{"formula": "β-Si3N4", "xc": "CHGNet 0.3.0 (machine-learned potential)", "bulk modulus [GPa]": 192, "observed": "bulk modulus = 270 GPa (equation of state)"}
{"formula": "cubic Ca2SbPO6", "sg": "Fm-3m", "xc": "HSE06@PBE", "calculated smallest direct gap [eV]": 4.127}
{"formula": "cubic NaBi2", "sg": "Fd-3m", "xc": "DFT-r2SCAN", "calculated band gap [eV]": 0.00}
{"formula": "monoclinic TiSi2O6", "sg": "C2", "case": "-1.6% biaxial strain in the (001) plane", "xc": "rigid-ion Morse (force field)", "volume [Å³/atom]": 13.9}
{"formula": "cubic SnO2", "sg": "Fd-3m", "xc": "GW (G₀W₀@PBE)", "calculated band gap [eV]": 3.34, "observed": "SnO2 (P42/mnm): band gap = 3.6 eV (300 K, optical)"}
{"formula": "hexagonal Ta2Nb2ZrMoN6", "sg": "P-6", "case": "on the lattice of Ta2Nb2VMoN6", "xc": "DFT-PBEsol", "density of states within about 0.4 eV of the Fermi level [states/eV per atom]": 0.121}
{"formula": "SnWO5", "sg": "I4mm", "xc": "DFT (LDA)", "calculated smallest direct gap [eV]": 2.150}
{"formula": "hexagonal Na2MnGe3O9", "sg": "P63/m", "xc": "PBE+U", "volume [Å³/atom]": 13.4}
{"formula": "monoclinic Ga6PNAs3Sb", "sg": "Cm", "case": "+1% biaxial strain in the (010) plane", "xc": "DFT-PBE", "lattice constant a [Å]": 17.30, "lattice constant b [Å]": 3.930, "lattice constant c [Å]": 8.018, "density [g/cm³]": 5.071, "mean distance to the nearest neighbour [Å]": 2.336, "shortest distance from As to its first shell of neighbours [Å]": 2.431}
{"formula": "hexagonal close-packed Ru", "case": "-0.8% biaxial strain in the (10-10) plane", "xc": "EAM (force field)", "volume [Å³/atom]": 13.5, "observed": "unstrained Ru (P63/mmc): volume = 13.55 Å³/atom (diffraction)"}
{"formula": "monoclinic Ta4Nb2N3", "sg": "Cm", "xc": "PET-OMat-S (machine-learned potential)", "shear modulus (Hill average) [GPa]": 114.4, "Young's modulus (Hill average) [GPa]": 300.7, "Poisson's ratio (Hill average)": 0.315, "longitudinal speed of sound in a polycrystal [km/s]": 5.721, "transverse speed of sound in a polycrystal [km/s]": 2.974, "elastic Debye temperature [K]": 415.3}
{"formula": "body-centered tetragonal ZnO", "case": "at 4.5 GPa", "xc": "DFT (LDA)", "volume [Å³/atom]": 11.5, "observed": "ZnO (P63mc) at ambient pressure: volume = 11.90 Å³/atom (298 K, diffraction)"}
{"formula": "monoclinic CdMg3O4", "sg": "Pm", "xc": "CHGNet 0.3.0 (machine-learned potential)", "remark": "without LO-TO splitting", "top optical phonon [cm-1]": 514}
{"formula": "trigonal Au2CuSn3", "sg": "P-3m1", "xc": "PET-OMat-S (machine-learned potential)", "volume [Å³/atom]": 22.4}
{"formula": "rhombohedral Mn3Co2O5", "sg": "R-3m", "case": "-0.75% biaxial strain in the (11-20) plane", "xc": "DFT-PBE", "density of states within about 0.2 eV of the Fermi level [states/eV per atom]": 0.901, "spin polarisation near the Fermi level [%]": -21.46, "largest spin moment on one atom [μB]": 4.191, "energy relative to the unstrained cell [meV/atom]": -0.159, "mean in-plane stress, positive in tension [GPa]": -0.179}
{"formula": "AlGe2TaO6", "sg": "P4/mmm", "case": "at 5 GPa", "xc": "DFT-PBEsol", "lattice constant a [Å]": 3.833, "lattice constant c [Å]": 7.591, "density [g/cm³]": 6.688, "mean distance to the nearest neighbour [Å]": 1.995, "shortest distance from O to its first shell of neighbours [Å]": 1.825, "longest distance from O to its first shell of neighbours [Å]": 1.971}
{"formula": "orthorhombic SiO2", "sg": "Ima2", "case": "+1.6% biaxial strain in the (001) plane", "xc": "DFT-PBE", "remark": "doubtful", "hole mass (harmonic mean over directions) [m_e]": 4.938}
{"formula": "rock-salt NbC", "case": "-0.8% biaxial strain in the (001) plane", "xc": "DFT-PBE", "lowest optical phonon at the zone centre (negative if imaginary) [cm⁻¹]": 505.9}
{"formula": "Hf2Nb3CN4", "sg": "Cm", "case": "+4.5% shear strain between [001] and [010]", "xc": "PET-MAD-S 1.6 (machine-learned potential)", "energy relative to the unstrained cell [meV/atom]": 13.35, "shear stress [GPa]": 8.272}
{"formula": "MgCd2ZnO4", "sg": "Pm", "case": "-0.8% biaxial strain in the (100) plane", "xc": "PBE+D4", "calculated band gap [eV]": 0.52}
{"formula": "WMoSe4", "case": "sheet, +4% biaxial strain in its plane", "xc": "DFT-PBE", "energy relative to the unstrained cell [meV/atom]": 39.54, "mean in-plane stress, positive in tension [N/m]": 4.726}
{"formula": "hexagonal SiGe", "sg": "P63/mmc", "case": "-1.2% uniaxial strain along [11-20]", "xc": "GFN1-xTB (tight binding)", "remark": "without LO-TO splitting", "top optical phonon [cm-1]": 391, "observed": "Si0.5Ge0.5 (diamond-type random alloy, Fd-3m): highest zone-centre phonon = 490 cm⁻¹ (film, 300 K, Raman scattering)"}
{"formula": "K2CrMnF10", "sg": "Pmc21", "xc": "PBE+U", "largest spin moment on one atom [μB]": 2.950}
{"formula": "monoclinic HfZrGe2O8", "sg": "P2", "xc": "DFT-r2SCAN", "energy of formation [eV/atom]": -2.75}
{"formula": "Fe3Si", "sg": "Fm-3m", "xc": "DFT-PBEsol", "lattice constant a [Å]": 5.531, "density [g/cm³]": 7.679, "mean distance to the nearest neighbour [Å]": 2.395, "observed": "a = 5.653 Å, density = 7.15 g/cm³ (gupeiite)"}
{"formula": "orthorhombic SbCoO2S", "sg": "Pmm2", "case": "at 4.5 GPa", "xc": "rev-vdW-DF2", "calculated band gap [eV]": 0.00}
{"formula": "tetragonal BaCaMn2O6", "sg": "P4/mmm", "case": "+1.5% biaxial strain in the (001) plane", "xc": "PW91", "remark": "not the ground state", "net moment [μB/atom]": 0.60}
{"formula": "monoclinic NbVW2", "sg": "P2/m", "case": "-1.2% uniaxial strain along [010]", "xc": "SCAN", "density of states within about 0.2 eV of the Fermi level [states/eV per atom]": 0.759, "mean Fermi velocity [10⁵ m/s]": 5.103}
{"formula": "CdSeMoO6", "case": "atomically thin sheet", "xc": "DFT-r2SCAN", "hole mass (harmonic mean over directions) [m_e]": 2.460}
{"formula": "trigonal Cu2SSe", "sg": "P3m1", "xc": "DFT-PBEsol", "density of states within about 0.4 eV of the Fermi level [states/eV per atom]": 0.345}
{"formula": "FeInO3", "sg": "R32", "xc": "DFT-r2SCAN", "volume [Å³/atom]": 11.4, "observed": "FeInO3 (P63/mmc): volume = 11.67 Å³/atom (296 K, diffraction)"}
{"formula": "monoclinic Ni3PtSi4", "sg": "Pm", "xc": "DFT-r2SCAN", "shortest distance from Si to its first shell of neighbours [Å]": 2.238, "longest distance from Si to its first shell of neighbours [Å]": 2.759}